First-principles data

YTiCu (P4/nmm)
functional: MACE-MPA-0 (machine-learned potential)
remark: without LO-TO splitting
top zone-centre optical mode: 196 cm⁻¹

Mo2Pd5Ir (Amm2), +2.25% shear strain between [100] and [001]
functional: PBEsol
remark: without LO-TO splitting
top zone-centre optical mode: 233 cm⁻¹

copper gallium diselenide (P3m1, #156)
functional: HSE06
remark: without LO-TO splitting
top zone-centre optical mode: 296 cm⁻¹
expt.: CuGaSe2 (chalcopyrite, I-42d): highest zone-centre phonon = 273 cm⁻¹ (single crystal, E mode, Raman)

Zr<sub>2</sub>Ta<sub>2</sub>SiGe (Imma, #74), -1% biaxial strain in the (001) plane
functional: r2SCAN
remark: without LO-TO splitting
top zone-centre optical mode: 349 cm⁻¹

NiAs-type TiSe (P63/mmc), +1% biaxial strain in the (11-20) plane
functional: LDA
remark: without LO-TO splitting
top zone-centre optical mode: 275 cm⁻¹

Ru<sub>5</sub>Ni (P-6m2, #187)
functional: PET-OMat-S (machine-learned potential)
remark: without LO-TO splitting
top zone-centre optical mode: 262 cm⁻¹

CuBiO<sub>2</sub> (C2/m, #12)
functional: MACE-MPA-0 (machine-learned potential)
remark: without LO-TO splitting
top zone-centre optical mode: 603 cm⁻¹

Ba₂LaRuO₆ (P-1, no. 2), (100) in-plane biaxial strain of -0.5%
functional: PBEsol
remark: not the ground state; without LO-TO splitting
top zone-centre optical mode: 733 cm⁻¹

MgYPd<sub>4</sub> (F-43m, #216)
functional: HSEsol
remark: without LO-TO splitting
top zone-centre optical mode: 302 cm⁻¹

Co4HfNbSi4 (Cmmm), +2.4% uniaxial strain along [100], other dimensions held
functional: PBEsol
remark: without LO-TO splitting
top zone-centre optical mode: 532 cm⁻¹

SrHgIn<sub>2</sub>Ge (I4mm, #107), -2.4% biaxial strain in the (110) plane, other dimensions held
functional: r2SCAN
remark: without LO-TO splitting
top zone-centre optical mode: 206 cm⁻¹

BaCuAlSi<sub>2</sub> (I-4m2, #119), +1.6% uniaxial strain along [001], other dimensions held
functional: HSE06
remark: without LO-TO splitting
top zone-centre optical mode: 347 cm⁻¹

phosphorus (R-3m, #166)
functional: PBEsol+D3(BJ)
remark: without LO-TO splitting
top zone-centre optical mode: 578 cm⁻¹
expt.: P (orthorhombic A17 black phosphorus, Cmce): highest zone-centre phonon = 467 cm⁻¹ (Raman)

LaNiC2 (Amm2)
functional: PBEsol
remark: without LO-TO splitting
top zone-centre optical mode: 1358 cm⁻¹

B<sub>4</sub>NAs<sub>3</sub> (Pmm2, #25)
functional: PBEsol
remark: without LO-TO splitting
top zone-centre optical mode: 881 cm⁻¹

In<sub>3</sub>Ga<sub>2</sub>P<sub>2</sub>Sb<sub>3</sub> (R3m, #160), -1% uniaxial strain along [0001]
functional: SevenNet-l3i5 (machine-learned potential)
remark: without LO-TO splitting
top zone-centre optical mode: 313 cm⁻¹

molybdenum triboride (R-3m, #166)
functional: PBEsol
remark: without LO-TO splitting
top zone-centre optical mode: 971 cm⁻¹

MgAlGaSnAs<sub>4</sub> (I-4, #82), at 3 GPa
functional: HISS
remark: without LO-TO splitting
top zone-centre optical mode: 364 cm⁻¹

ZnIn3AsTe4 (P1), on the lattice of ZnIn3AsSe4
functional: PBEsol
remark: without LO-TO splitting
top zone-centre optical mode: 266 cm⁻¹

Ba<sub>3</sub>Ti<sub>2</sub>O<sub>6</sub> (I4/mmm, #139)
functional: MACE-MPA-0 (machine-learned potential)
remark: without LO-TO splitting
top zone-centre optical mode: 481 cm⁻¹

MgSiAs2 (Pna21)
functional: PBEsol
remark: without LO-TO splitting
top zone-centre optical mode: 400 cm⁻¹

Ba<sub>2</sub>Zn<sub>3</sub>CdO<sub>6</sub> (C2, #5)
functional: r2SCAN
remark: without LO-TO splitting
top zone-centre optical mode: 591 cm⁻¹

Nb<sub>3</sub>Ru (Fm-3m, #225), at 15 GPa
functional: CHGNet 0.3.0 (machine-learned potential)
remark: without LO-TO splitting
top zone-centre optical mode: 155 cm⁻¹

MnAl<sub>5</sub> (P-62m, #189), +1.5% biaxial strain in the (0001) plane
functional: LDA
remark: without LO-TO splitting
top zone-centre optical mode: 414 cm⁻¹